First-principles data

## MgGa2S4 (C2/c)
HSE06+D3 results
volume: 20.1 Å³/atom
experiment: volume = 20.81 Å³/atom (diffraction)

## MnB4 (P21/c)
SCAN results
formation energy: -0.20 eV/atom

## geikielite (MgTiO3) (R-3)
vdW-DF3-opt2 results
formation energy: -3.19 eV/atom
experiment: formation enthalpy = -1570 kJ/mol (298 K, Kubaschewski's thermochemical tables)

## scheelite-type LiGdF4
GGA-PBEsol results
bulk modulus: 81 GPa
experiment: bulk modulus = 76 GPa (Birch-Murnaghan fit)

## GdMnO3 (Pnma)
r2SCAN+D3 results
spin moment of Gd: 6.85 μB
spin moment of Mn: 3.27 μB

## RhSb3 (Im-3)
r2SCAN0 results
lattice constant a: 9.220 Å
experiment: a = 9.232 Å (diffraction)

## plattnerite (PbO2)
HSE06+D3 results
lattice constant a: 4.926 Å
lattice constant c: 3.354 Å
experiment: a = 4.93, c = 3.37 Å (rutile)

## D022 VAl3 (I4/mmm)
r²SCAN results
formation energy: -0.34 eV/atom
experiment: formation enthalpy = -111 kJ/mol (at 298 K, by calorimetry)

## Pr2Te4O11 (C2/c)
revPBE results
formation energy: -1.64 eV/atom

## AlV4S8 (F-43m)
SCAN results
spin moment of V: 1.14 μB

## Pb4Ga4GeS12 (P-421c), with r2SCAN cell and atomic positions
LC-ωPBE results
computed least direct gap: 7.83 eV
experiment: band gap = 2.35 eV (tetragonal, approximate)

## monoclinic CuMnO2
PBE+D3 results
elastic constant C33: 360 GPa
elastic constant C44: 28.3 GPa
elastic constant C66: 38.3 GPa